derived from HSE06, and from the study of doping limits (r2SCAN, against HSE06's band edges) predicts that NaSrCaNF2 in P3m1 has a width of the Fermi-level window between the doping limits of 1.08 eV.

DFT-r2SCAN predicts that KIr4Zn2As2 in P4/mmm has a modulus of rigidity of 42 GPa and an E of 107 GPa.

r2SCAN+rVV10 gives rhombohedral Cl14Ni14RbSi14Y21 in R-3, No. 148 a compression modulus of 23 GPa.

DFT-r2SCAN gives a tetragonal As7CsIn8Te2(001) slab in P-4m2, No. 115 an ionisation energy of 1.8 eV.

RPBE predicts that a triclinic CuGe6NiSc7Zr(010) slab in P-1, No. 2 has an adsorption energy of intact N2 (RPBE) of -0.94 eV.

DFT-HSE06 gives hexagonal lithium iron dioxide in P63mc, No. 186 a formation energy per atom of -1.9 eV per atom. When LiFeO2 (alloy, Fm-3m) is measured, the formation enthalpy is -750.7 kJ/mol, or -1.945 eV/atom (solution calorimetry).

DFT-r2SCAN gives a monoclinic dicalcium diarsenate(111) slab in C2/c, No. 15 a γ_surf of 0.8 J/m2.

r2SCAN+U gives a hexagonal Be4CoCuO6(11-23) slab in P63/mmc, No. 194 (no spin) (remark: may be polar) a γ_surf of 2.1 J/m2.

RPBE predicts that the (0001) surface of Ir6InSn2B3 in P-62m (slab: large) has an E_ad of H using RPBE of -0.18 eV, an E_ad of S using RPBE of -0.68 eV and a RPBE adsorption energy difference E_ads(H) − E_ads(S) of 0.50 eV.

r2SCAN+U predicts that tetragonal BeMg32O40V7 in P4/m, No. 83 has a ρ_calc of 3.94 g/cm³ and an E_hull (compound itself excluded from the hull) of 37 meV atom⁻¹.

DFT-HSE06 predicts that orthorhombic Br39Cs36Tl in Pmm2, No. 25 has a calculated bandgap of 2.2 eV.

DFT-r2SCAN predicts that tetragonal Al2BiTi4 in P4/nmm, No. 129 has a surface energy of the most stable facet and termination of 0.53 J/m2 and an electron work function for the energetically most favorable surface orientation and termination of 4.05 eV.